First-principles data

We ran HSE06 on MnTiSb2O8 (Cmmm) and found that its calculated band gap is 1.68 eV. When MoLa2O6 (I-42m) is measured, the band gap is 3.65 eV (powder, absorption edge from reflection spectrum). We ran GW (G₀W₀@r²SCAN) on tetragonal MoLa2O6 (I-42m, #121) and found that its calculated band gap is 5.82 eV. When monoclinic PaNaRb2S4 (P2/m, #10) is calculated with HSE06, the calculated band gap is 2.81 eV. We ran HSE06 on monoclinic HfMgSc2P4 (P2/m, #10) and found that its calculated band gap is 0.00 eV. When tetragonal MgRb2I2Cl2 (I4/mmm, #139) is calculated with r²SCAN+rVV10, the calculated band gap is 4.25 eV. We ran HSE06 on triclinic HfTe4Cl6 (P-1, #2) and found that its calculated band gap is 1.43 eV. When hexagonal NiHf6P2 (P-62m, #189) is calculated with r²SCAN, the calculated band gap is 0.00 eV. We ran HSE06 on orthorhombic C10H10Br2CdN2 (Pnnm, #58) and found that its calculated band gap is 3.99 eV.